How well do first-principles methods describe monoclinic ErNiO3?

Volume
- calculated, r2SCAN+U: 10.37 Å³/atom
- measured: 10.52 Å³/atom (diffraction)